Calculated properties

Formula; Space group; expt.; Theory; Remark; Result
Fe4V9B2; Cmmm, #65; -; r2SCAN; the magnetic order is undecided; "maximum on-site magnetic moment 2.56 μB; volume magnetization μ_0M 0.36 T; magnitude of the spin polarization at the Fermi level 13 %"
CrKSb; P4/nmm, #129; -; r2SCAN+rVV10; -; "maximum on-site magnetic moment 3.80 μB; volume magnetization μ_0M 0.53 T; magnitude of the spin polarization at the Fermi level 100 %; energy of the lowest non-ferromagnetic order relative to the ferromagnetic state 6 meV per magnetic atom"
Ti3Te7; R-3m, #166; -; r2SCAN+rVV10; the magnetic order is undecided; "maximum on-site magnetic moment 0.10 μB; volume magnetization μ_0M 0.01 T; magnitude of the spin polarization at the Fermi level 11 %; energy of the lowest non-ferromagnetic order relative to the ferromagnetic state 1 meV per magnetic atom"
Ni4NaO8; Cmcm, #63; -; r2SCAN; the magnetic order is undecided; "maximum on-site magnetic moment 0.82 μB; volume magnetization μ_0M 0.08 T; energy of the lowest non-ferromagnetic order relative to the ferromagnetic state 0.0 meV per magnetic atom"
Co2AgO4; Pmmn, #59; -; r2SCAN+U; -; "maximum on-site magnetic moment 1.11 μB; volume magnetization μ_0M 0.00 T; energy of the lowest non-ferromagnetic order relative to the ferromagnetic state -12 meV per magnetic atom"
ZrCo2O4; I41/a, #88; -; r2SCAN; -; "maximum on-site magnetic moment 2.39 μB; volume magnetization μ_0M 0.00 T; energy of the lowest non-ferromagnetic order relative to the ferromagnetic state -52 meV per magnetic atom"
BiCu2O2(PO4); Pnma; -; r2SCAN+rVV10; -; "maximum on-site magnetic moment 0.65 μB; volume magnetization μ_0M 0.00 T; energy of the lowest non-ferromagnetic order relative to the ferromagnetic state -28 meV per magnetic atom"
Rh2FeLi; Fm-3m, #225; -; r2SCAN; -; "maximum on-site magnetic moment 3.38 μB; volume magnetization μ_0M 0.00 T; magnitude of the spin polarization at the Fermi level 0.00 %; energy of the lowest non-ferromagnetic order relative to the ferromagnetic state -55 meV per magnetic atom"
Ba2CrRuO6; P63mc; -; r2SCAN; -; "maximum on-site magnetic moment 2.40 μB; volume magnetization μ_0M 0.51 T"
BaMnTaO5; Pnma; -; r2SCAN+U; -; "maximum on-site magnetic moment 3.26 μB; volume magnetization μ_0M 0.00 T; energy of the lowest non-ferromagnetic order relative to the ferromagnetic state -24 meV per magnetic atom"
Fe5MnB3; Cmcm, #63; -; r2SCAN; -; "maximum on-site magnetic moment 2.84 μB; magnitude of the spin polarization at the Fermi level 11 %; energy of the lowest non-ferromagnetic order relative to the ferromagnetic state 14 meV per magnetic atom"
Ti2CrSn4; P-1; -; r2SCAN; -; "maximum on-site magnetic moment 3.41 μB; volume magnetization μ_0M 0.00 T; magnitude of the spin polarization at the Fermi level 2 %; energy of the lowest non-ferromagnetic order relative to the ferromagnetic state -202 meV per magnetic atom"
Cu4Si3O10; I41/amd, #141; -; r2SCAN+U; -; "maximum on-site magnetic moment 0.71 μB; volume magnetization μ_0M 0.00 T; energy of the lowest non-ferromagnetic order relative to the ferromagnetic state -6 meV per magnetic atom"
TaAgSb2Te6; Cm, #8; -; r2SCAN+rVV10; -; "maximum on-site magnetic moment 0.31 μB; volume magnetization μ_0M 0.00 T; magnitude of the spin polarization at the Fermi level 0.00 %; energy of the lowest non-ferromagnetic order relative to the ferromagnetic state -8 meV per magnetic atom"
ferric phosphate; P-1, #2; FePO4 (Pnma): ordered moment 4.15 μB (for Fe, at 2 K, by neutron diffraction, on a powder); r2SCAN+U; -; "maximum on-site magnetic moment 3.91 μB; volume magnetization μ_0M 0.00 T; energy of the lowest non-ferromagnetic order relative to the ferromagnetic state -23 meV per magnetic atom"
Co2NBr; C2, #5; -; r2SCAN+rVV10; -; "maximum on-site magnetic moment 1.92 μB; volume magnetization μ_0M 0.00 T; energy of the lowest non-ferromagnetic order relative to the ferromagnetic state -179 meV per magnetic atom"
FeZrP; P-62m, #189; -; r2SCAN; -; "maximum on-site magnetic moment 2.15 μB; volume magnetization μ_0M 0.00 T; magnitude of the spin polarization at the Fermi level 0.00 %; energy of the lowest non-ferromagnetic order relative to the ferromagnetic state -88 meV per magnetic atom"
MoOsScZnBa4O12; Pmmn, #59; -; r2SCAN+U+rVV10; -; "maximum on-site magnetic moment 1.29 μB; volume magnetization μ_0M 0.00 T; energy of the lowest non-ferromagnetic order relative to the ferromagnetic state -48 meV per magnetic atom"
Cu2FeAlO4; R-3m; -; r2SCANh; -; "maximum on-site magnetic moment 3.97 μB; volume magnetization μ_0M 0.69 T"
CoMn4SiB2; C2/m, #12; -; r2SCAN; -; "maximum on-site magnetic moment 2.41 μB; volume magnetization μ_0M 1.53 T; magnitude of the spin polarization at the Fermi level 19 %; energy of the lowest non-ferromagnetic order relative to the ferromagnetic state 35 meV per magnetic atom"
Mn7Rh8S; Pm-3m; -; r2SCAN+rVV10; -; "maximum on-site magnetic moment 3.90 μB; volume magnetization μ_0M 1.68 T; magnitude of the spin polarization at the Fermi level 58 %; energy of the lowest non-ferromagnetic order relative to the ferromagnetic state 22 meV per magnetic atom"
AuCu4PO4; P-1, #2; -; r2SCAN+rVV10; -; "maximum on-site magnetic moment 0.44 μB; energy of the lowest non-ferromagnetic order relative to the ferromagnetic state -7 meV per magnetic atom"
Al2AgCr; P4mm, #99; -; r2SCAN; -; "maximum on-site magnetic moment 3.17 μB; volume magnetization μ_0M 0.00 T; magnitude of the spin polarization at the Fermi level 2 %; energy of the lowest non-ferromagnetic order relative to the ferromagnetic state -186 meV per magnetic atom"
RhZrSbSe5; P63mc; -; r2SCAN+rVV10; the magnetic order is undecided; "maximum on-site magnetic moment 0.08 μB; volume magnetization μ_0M 0.01 T; magnitude of the spin polarization at the Fermi level 58 %; energy of the lowest non-ferromagnetic order relative to the ferromagnetic state 3 meV per magnetic atom"
BiCu2V; Pmm2, #25; -; r2SCAN+rVV10; -; "maximum on-site magnetic moment 1.84 μB; volume magnetization μ_0M 0.01 T; magnitude of the spin polarization at the Fermi level 1 %"
Ag3Co3Sb4; P3, #143; -; r2SCAN+rVV10; -; "maximum on-site magnetic moment 0.75 μB; volume magnetization μ_0M 0.00 T; magnitude of the spin polarization at the Fermi level 1 %"
Ti6IrCu; C2/m; -; r2SCAN; -; "maximum on-site magnetic moment 0.51 μB; volume magnetization μ_0M 0.28 T; magnitude of the spin polarization at the Fermi level 2 %; energy of the lowest non-ferromagnetic order relative to the ferromagnetic state 7 meV per magnetic atom"
ScMgNi5; P4/nmm; -; r2SCAN; the magnetic order is undecided; "maximum on-site magnetic moment 0.37 μB; volume magnetization μ_0M 0.00 T; magnitude of the spin polarization at the Fermi level 0.00 %; energy of the lowest non-ferromagnetic order relative to the ferromagnetic state -2 meV per magnetic atom"
Nb2Sc2Fe2Ba3As2N6S; I4/mmm, #139; -; r2SCAN; -; "maximum on-site magnetic moment 2.82 μB; volume magnetization μ_0M 0.00 T; magnitude of the spin polarization at the Fermi level 0.00 %; energy of the lowest non-ferromagnetic order relative to the ferromagnetic state -345.1 meV per magnetic atom"
AlBe2CuFe2; P4/mmm, #123; -; r2SCAN; -; "maximum on-site magnetic moment 2.51 μB; volume magnetization μ_0M 0.00 T; magnitude of the spin polarization at the Fermi level 0.00 %; energy of the lowest non-ferromagnetic order relative to the ferromagnetic state -48 meV per magnetic atom"
Pt3NiCoMo2; C2/m, #12; -; r2SCAN; -; "maximum on-site magnetic moment 2.08 μB; magnitude of the spin polarization at the Fermi level 12 %"
Mn2CoO5; Pm, #6; -; r2SCAN+U; -; "maximum on-site magnetic moment 2.67 μB; volume magnetization μ_0M 0.00 T; energy of the lowest non-ferromagnetic order relative to the ferromagnetic state -39 meV per magnetic atom"